## CsKPb2I6 (space group P4/mmm, No. 123)
PBE0 results
computed minimum direct band gap: 2.581 eV

## A15 V3Sn, biaxial ε∥ = +0.5%, (001) plane
PET-OMat-S (machine-learned potential) results
cell volume per atom: 15.3 A^3/atom
experiment: unstrained V3Sn (Pm-3n): volume = 15.39 Å³/atom (diffraction)

## h-BN (space group P63/mmc), -1.5% biaxial strain in the (0001) plane
PBE+rVV10L results
E_strain: 14.41 meV atom⁻¹
mean in-plane normal stress in the tension-positive convention: -16.69 GPa

## GaAlSb2 (space group Cm, No. 8), +3.6% strain along [100], no Poisson relaxation
PBEsol results
computed electronic band gap: 0.32 eV

## lead sulphate (space group Pmn21, No. 31)
PBE results
incompressibility: 31 GPa
experiment: PbSO4 (Pnma): bulk modulus = 59 GPa (synchrotron X-ray diffraction in a diamond anvil cell)

## LaFe10Ga3 (space group Fmm2, No. 42)
PBE results
lattice parameter a: 11.50 angstrom
unit cell dimension b: 11.66 angstrom
lattice constant c: 11.71 angstrom

## AuVO2 (space group R-3m, No. 166), +2.25% uniaxial strain parallel to [0001]
rVV10 results
electronic density of states near the Fermi level (within about 0.2 eV): 0.419 states/eV per atom
⟨vF⟩: 3.030 10⁵ m/s
spin polarisation in the vicinity of the Fermi level: 72.87 %
highest spin magnetic moment among all atomic sites: 0.763 μ_B

## RuNbO4 (space group Cmmm, No. 65)
SevenNet-0 (machine-learned potential) results
incompressibility: 219 GPa

## TiSSe, free-standing 2D crystal, lattice fixed to that of MoSSe
HSE06 results
computed minimum direct band gap: 0.785 eV

## Nb2W2Mo (space group C2/m), -1% biaxial strain in the (001) plane
PET-OMAD-S (machine-learned potential) results
E_strain: 3.047 meV atom⁻¹
mean in-plane normal stress in the tension-positive convention: -2.937 GPa

## CoRh (space group P4/mmm, No. 123), pressure: 3 GPa
PBEsol results
electronic density of states near the Fermi level (within about 0.2 eV): 1.247 states/eV per atom
spin polarisation in the vicinity of the Fermi level: -27.81 %
highest spin magnetic moment among all atomic sites: 1.773 μ_B

## HgZn2Sn (space group F-43m, No. 216)
PBE results
cell volume per atom: 20.6 A^3/atom

## zeta′-Ag2Ga, pressure: 6 GPa
PBE results
remark: doubtful
total density of states (TDOS) at EF: 0.320 states/eV per atom

## LaLuF6 (space group P2/m, No. 10), lattice fixed to that of YLuF6
PBEsol results
remark: doubtful
computed minimum direct band gap: 6.582 eV

## PbOsAs2 (space group R3m, No. 160), pressure: 4 GPa
LDA (VWN) results
computed electronic band gap: 0.00 eV

## Ti3V2Si3 (space group P63/mcm, No. 193), biaxial ε∥ = +3%, (10-10) plane
PBEsol results
electronic density of states near the Fermi level (within about 0.4 eV): 0.722 states/eV per atom

## gold (space group Im-3m, No. 229)
vdW-DF-cx results
electronic density of states near the Fermi level (within about 0.2 eV): 0.284 states/eV per atom
⟨vF⟩: 13.99 10⁵ m/s
elastic stiffness c11: 161.3 GPa
elastic stiffness c12: 170.0 GPa
elastic stiffness c44: 70.50 GPa

## aluminum trichloride, free-standing 2D crystal, +3% in-plane biaxial strain
r2SCAN results
remark: without LO-TO splitting
highest-frequency Γ mode without LO–TO splitting: 474 cm^-1

## lead titanium oxide (space group Pm-3m, No. 221)
r²SCAN+SOC results
computed minimum direct band gap: 1.889 eV

## Sn9Si3O16 (space group C222), +3% biaxial strain in the (001) plane, other dimensions held
r2SCAN results
remark: doubtful
electron effective mass: 0.58 mₑ

## Ag5Cl3I2 (space group Immm, No. 71), +3% (001) biaxial strain, out-of-plane dimension fixed
PBEsol results
average distance from each atom to its closest neighbor: 2.807 angstrom
shortest Cl–neighbor distance in the first coordination shell: 2.750 angstrom
longest Cl bond length in the first coordination shell: 2.945 angstrom

## In4NPAs2 (space group Pm, No. 6), +2.4% uniaxial strain parallel to [010]
PET-OMAD-S (machine-learned potential) results
cell volume per atom: 24.1 A^3/atom

## InBN2 (space group R3, No. 146)
PBEsol results
crystal density: 5.206 g cm⁻³
average distance from each atom to its closest neighbor: 1.629 angstrom
lattice parameter a: 5.107 angstrom
lattice constant c: 19.52 angstrom
average distance from the In site to its first coordination shell: 2.278 angstrom

## In2SbAs (space group P-4m2), on the lattice of Ga2SbAs
PBE results
average distance from each atom to its closest neighbor: 2.562 angstrom
average nearest-neighbor distance at the 4-coordinate In site: 2.594 angstrom